We ran r²SCAN on ordered KI<sub>0.5</sub>Cl<sub>0.5</sub> [P4/mmm, tetragonal] and found that its V/N is 38.7 Å³/atom.
We ran r²SCAN on Al$_2$GaInB$_2$P$_6$ [P1] and found that its V/N is 17.9 Å³/atom.
We ran GGA-PBEsol on perovskite YGaO3 [Pnma] and found that its V/N is 10.9 Å³/atom.
When TaCu [P4/nmm, tetragonal] is calculated with PET-MAD-S 1.6 (machine-learned potential), the V/N is 14.9 Å³/atom.
When Ba<sub>4</sub>SiCl<sub>4</sub> [C2/m, monoclinic] is calculated with r²SCAN, the V/N is 40.4 Å³/atom.
We ran r²SCAN on Y<sub>3</sub>AuAl<sub>3</sub>Si<sub>2</sub> [P-62m, hexagonal] and found that its V/N is 19.8 Å³/atom.
We ran r²SCAN on L12 CrPt3 [Pm-3m] and found that its V/N is 14.8 Å³/atom. In experiments on it, the volume is 14.52 Å³/atom (diffraction).
When La<sub>2</sub>CoNiO<sub>5</sub> [P-1, triclinic] is calculated with r²SCAN, the V/N is 12.7 Å³/atom.
When Hf<sub>3</sub>ZrTiSe<sub>10</sub> [Cm, monoclinic] is calculated with HSE06+D3, the V/N is 25.0 Å³/atom.
We ran PET-MAD-S 1.6 (machine-learned potential) on Zr<sub>4</sub>Pd<sub>4</sub>SnGeSi<sub>2</sub> [Pm, monoclinic] and found that its V/N is 19.5 Å³/atom.
When TiTa5Ge3 [R3] is calculated with GGA-PBEsol, the V/N is 17.5 Å³/atom.
We ran r²SCAN on HfZrO [P2/m, monoclinic] and found that its V/N is 15.6 Å³/atom.
When MoWRu<sub>6</sub>Ge<sub>8</sub> [R3, rhombohedral] is calculated with GGA-PBEsol, the V/N is 14.3 Å³/atom.
We ran r²SCAN on Pb5Sn3S8 [Pmm2] and found that its V/N is 26.1 Å³/atom.
When Sr2Au3Al [Pmm2] is calculated with HSE, the V/N is 25.8 Å³/atom.
When MoPt<sub>3</sub> [P6<sub>3</sub>/mmc, hexagonal] is calculated with OFR2, the V/N is 15.1 Å³/atom.